| compound | symmetry | functional | atomic volume [Å³ per atom] | expt. |
|---|---|---|---|---|
| rhombohedral Ti2MnZnO6 | R-3 | r2SCAN+U | 11 | - |
| Li$_{3}$AgSe$_{2}$ | Ibam | r2SCAN | 20 | - |
| Cu$_{2}$InGaS$_{4}$ | I$\bar{4}$2m | r2SCAN+rVV10 | 20 | - |
| CuCr$_{2}$O$_{4}$ (cupric chromite) | I4$_{1}$/amd | r2SCAN+U | 10 | volume = 10.13 Å³/atom (295 K, diffraction) |
| Ca$_{3}$(AsO$_{4}$)$_{2}$ (calcium orthoarsenate) | R$\bar{3}$m | r2SCAN+rVV10 | 12 | - |
| Sr10MnRu4O20 | I4/mmm | r2SCAN | 14 | - |
| Sr$_{2}$P$_{4}$O$_{12}$·6H$_{2}$O | P$\bar{1}$ | r2SCAN+rVV10 | 10 | volume = 10.60 Å³/atom (diffraction) |
| NdPtAl$_{3}$ | I4mm | r2SCAN+rVV10 | 20 | - |
| MnSnTeO6 | P321 | r2SCAN+U | 12 | - |
| PtSnTe | P2$_{1}$3 | HSE06 | 23 | - |
| Mn3TeO6 | R-3 | r2SCAN+U | 12 | volume = 12.11 Å³/atom (293 K, diffraction) |
| Cs2CoPd2S4 | Fmmm | HSE06 | 27 | - |
| MnCoAl$_{2}$ | I4/mmm | r2SCAN | 13 | - |
| WC-type chromium monocarbide | - | r2SCAN | 8 | - |
| Mn3Co4Si | I4/mmm | r2SCAN | 11 | - |
| MgHgTe2 | R3m | r2SCAN | 35 | - |